| formula | symmetry | case | functional | remark | result | measured |
|---|---|---|---|---|---|---|
| KTiTe2 | R3m | - | r2SCAN+SOC | - | net magnetic moment μ 0.25 μB/atom | - |
| CuGaSi2O6 | R3 | - | r²SCAN | - | conduction-band effective mass 0.37 m₀ | - |
| ScPtCoCu | Pmmm | - | PET-OMat-S (machine-learned potential) | - | polycrystalline shear modulus in the Voigt-Reuss-Hill approximation 67.21 GPa; Young's modulus (Voigt–Reuss–Hill average) 174.8 GPa; Hill-averaged Poisson ratio 0.300; polycrystalline longitudinal sound velocity 4.719 km/s; aggregate shear-wave velocity V_S 2.521 km/s; Debye characteristic temperature from elastic data 345.9 K | - |
| Sr4SiGe3 | Cm | - | r²SCAN | - | electronic DOS in a window of about ±0.2 eV centered on the Fermi energy 0.305 states/eV per atom; polycrystalline shear modulus in the Voigt-Reuss-Hill approximation 31.62 GPa; Young's modulus (Voigt–Reuss–Hill average) 76.35 GPa; Hill-averaged Poisson ratio 0.207; polycrystalline longitudinal sound velocity 4.439 km/s; aggregate shear-wave velocity V_S 2.698 km/s | - |
| Nb5Pb | Cmmm | - | r²SCAN | - | unit-cell parameter a 4.678 angstrom; cell parameter along the b axis 13.84 angstrom; c lattice constant 3.498 angstrom; crystallographic density D_x 9.851 g cm⁻³; mean nearest-neighbor separation 2.845 angstrom | - |
| Cu2B2S3Se | C2 | 42% unlike-species pairs, C2 ordering | GGA-PBEsol | - | cell volume per atom 14.4 Å³/atom | - |
| PbTiO3 | Amm2 | - | MS2 | - | conduction-band effective mass 0.77 m₀ | - |
| MgCd3S2Se2 | R3m | - | PBE0 | - | theoretical direct band gap 2.555 eV | - |
| ScB6As7 | R3 | keeping the AlB6As7 lattice | evGW@r2SCAN | - | theoretical E_gap 1.89 eV | - |
| Pd3Ag2Sb | Cmmm | - | HSE | doubtful: it includes the strain energy of another functional's geometry | heat of formation -0.36 eV per atom | - |
| CrAl | I41/amd | - | GGA-PBEsol | - | net magnetic moment μ 0.53 μB/atom | - |
| La3Ru2Sn3 | C2/m | - | r2SCAN+SOC | - | heat of formation -0.68 eV per atom | - |
| Co3Fe3Cu2 | Cmmm | - | HSE | doubtful: the cell isn't fully relaxed | electronic DOS in a window of about ±0.2 eV centered on the Fermi energy 0.353 states/eV per atom; spin polarization ratio near the Fermi energy -45.97 %; maximum local spin moment 3.367 μB | - |
| MoNi4Pd2Zn | P-4m2 | - | HSE | doubtful: it includes the strain energy of another functional's geometry | heat of formation -0.08 eV per atom | - |
| AgAlGeS4 | I-4 | - | r²SCAN | - | cell volume per atom 22.6 Å³/atom | - |
| PtNiCu2Al6 | P3m1 | (0001)-plane biaxial strain: +0.5% | r²SCAN | - | cell volume per atom 14.8 Å³/atom | - |
| C24H56BiI9N4 | P-1 | -1.5% uniaxial strain along [010] | HISS | - | theoretical direct band gap 3.182 eV; hole effective mass m_h* harmonically averaged over directions 3.003 m₀ | unstrained C24H56BiI9N4 (P-1): optical gap = 1.58 eV (absorption onset) |
| EuPtAl2 | Cmcm | - | GGA-PBEsol | - | polycrystalline longitudinal sound velocity 3.819 km/s; aggregate shear-wave velocity V_S 2.174 km/s; Debye characteristic temperature from elastic data 265.0 K | - |
| Pb2CdSnSe2S2 | Pm | (100)-plane biaxial strain: +0.8% | GGA-PBEsol | - | strain-induced change in total energy 0.694 meV atom⁻¹; average in-plane stress (tensile positive) 0.610 GPa | - |
| Hf3As4 | C2/m | - | GGA-PBEsol | - | cell volume per atom 21.3 Å³/atom | - |
| Ca2CdPBi | Cmc21 | -2.25% uniaxial strain along [100], other dimensions held | GW (G0W0 from r2SCAN) | - | theoretical direct band gap 0.939 eV | - |
| Ba2CuAg3O4 | C2/m | - | r²SCAN | - | unit-cell parameter a 11.91 angstrom; cell parameter along the b axis 5.928 angstrom; c lattice constant 5.734 angstrom; crystallographic density D_x 6.684 g cm⁻³; mean nearest-neighbor separation 2.097 angstrom; ∠(a, c) of the conventional cell 117.1 deg | - |
| Zn5CuSiO8 | Immm | - | TM | - | maximum local spin moment 0.598 μB | - |
| IrPtGe2Si2 | R-3m | - | TM | - | electronic DOS in a window of about ±0.2 eV centered on the Fermi energy 0.212 states/eV per atom | - |